First-principles data

DFT (r2SCAN) run on scheelite-type ScVO4 in I41/a, tetragonal, -0.75% (001) biaxial strain finished: strain energy = 1.318 meV per atom, mean in-plane stress σ∥ (positive = tensile) = -2.740 GPa
MS1 run on Ti6AgAl in P-6m2, hexagonal (remark: doubtful: it includes the strain energy of another functional's geometry) finished: formation energy = -0.10 eV per atom
DFT (PBEsol) run on Zr2AgGa in Fm-3m finished: frequency of the lowest Γ-point optical mode (negative values denote imaginary frequencies) = 109.8 1/cm
DFT (PBEsol) run on NiAg2In4 in R-3m, rhombohedral finished: V/N = 21.2 A^3/atom
DFT (PBEsol) run on Pt2Si in I4/mmm, tetragonal finished: lattice parameter a = 3.930 Å, lattice constant c = 5.940 Å, density ρ = 15.14 g/cm^3, avg. NN distance rNN = 2.463 Å [measured: a = 3.933, c = 5.91 Å (α, ZrH2 type, at 34 at.% Si), density = 16.268 g/cm³ (X-ray)]
DFT (PBEsol) run on Ta3Pd in Pm-3n, cubic finished: Poisson's ratio νH in the Hill approximation = 0.314, aggregate compressional wave velocity VP = 4.687 km s⁻¹, polycrystalline shear wave velocity = 2.441 km s⁻¹, ΘD (elastic) = 316.8 K
DFT (r2SCAN) run on RhPdZnAl in P4mm, on the lattice of RhPdZnGa finished: phonon-limited in-plane resistivity ρab at 300 K = 6.682 uOhm cm, phonon resistivity ρph parallel to c at T = 300 K = 9.229 uOhm cm, electron-phonon mass enhancement parameter λ = 0.191, electronic mean free path at T = 300 K = 24.24 nm
DFT (r2SCAN) run on Ag2CdVS2Te2 in Fmm2, orthorhombic finished: total magnetic moment per atom = 0.14 μB per atom
hybrid DFT (HSE06) run on CaMgIn4O8 in Pm finished: hole effective mass (harmonic mean over directions) = 2.615 m0
DFT (PBEsol) run on LaNi2BiC in Cmcm, orthorhombic finished: D(E) averaged from about 0.2 eV below to about 0.2 eV above EF = 0.723 states/eV per atom, arithmetic mean of the Voigt and Reuss shear moduli = 41.80 GPa, modulus of elasticity (Hill average) = 109.8 GPa, Poisson's ratio νH in the Hill approximation = 0.313, aggregate compressional wave velocity VP = 4.117 km s⁻¹, polycrystalline shear wave velocity = 2.147 km s⁻¹
hybrid DFT (HSE06) run on NiAs-type MgSe finished: theoretical VBM–CBM gap = 3.36 eV [measured: MgSe (zincblende, F-43m): band gap = 4.0 eV]
DFT (PBEsol) run on Cu3ScAl2O6 in C2/m, monoclinic finished: conduction-band effective mass = 0.67 m0
optB88-vdW run on ordered Sn0.4Si0.1Ge0.5 in R3m, rhombohedral (remark: doubtful: it includes the strain energy of another functional's geometry) finished: formation energy referenced to the R3m phases of Sn2Si3 and Sn2Ge3 = 4.786 meV per atom
DFT-LDA run on Ba3MoO6 in C2/m, monoclinic, -1% (010) biaxial strain finished: theoretical VBM–CBM gap = 1.92 eV
AM05 run on wurtzite CdTe (remark: without LO-TO splitting) finished: highest-frequency Γ mode without LO–TO splitting = 141 1/cm [measured: CdTe (F-43m): highest zone-centre phonon = 141 cm⁻¹ (Raman scattering)]
PET-OMAD-S (machine-learned potential) run on Zn2NH in R-3m, rhombohedral finished: elastic constant C11 = 207.8 GPa, elastic constant C12 = 102.7 GPa, elastic constant C13 = 28.83 GPa, elastic constant C33 = 62.66 GPa, elastic constant C44 = -22.89 GPa
OFR2 run on hexagonal NbB2 finished: V/N = 9.2 A^3/atom
DFT-LDA run on NbRuCo2 in P4/mmm, tetragonal, shear strain of +1.5% between the [001] and [110] directions finished: theoretical VBM–CBM gap = 0.00 eV
DFT (r2SCAN) run on K2NaLuF6 in I4/m, tetragonal finished: V/N = 15.9 A^3/atom
DFT (PBEsol) run on ordered In0.8Ga0.2N in I-4, tetragonal finished: arithmetic mean of the Voigt and Reuss shear moduli = 60.38 GPa, modulus of elasticity (Hill average) = 159.0 GPa, elastic constant C11 = 209.0 GPa, elastic constant C12 = 101.3 GPa, elastic constant C13 = 122.2 GPa, elastic constant C33 = 189.4 GPa
PBEsol+SOC run on Sn2C in Fm-3m, cubic (remark: without LO-TO splitting) finished: highest-frequency Γ mode without LO–TO splitting = 123 1/cm
MACE-MPA-0 (machine-learned potential) run on FeRuPt2 in P4/mmm, tetragonal finished: highest phonon frequency at q = 0 for the cell used in the calculation = 222.9 1/cm, formation energy referenced to the P4/mmm phases of FePt and RuPt = 32.73 meV per atom
DFT (r2SCAN) run on AgTlSnF6 in P312, trigonal finished: formation energy = -2.24 eV per atom
DFT (PBEsol) run on Mg4PtCuGe2 in P-6m2 finished: V/N = 17.5 A^3/atom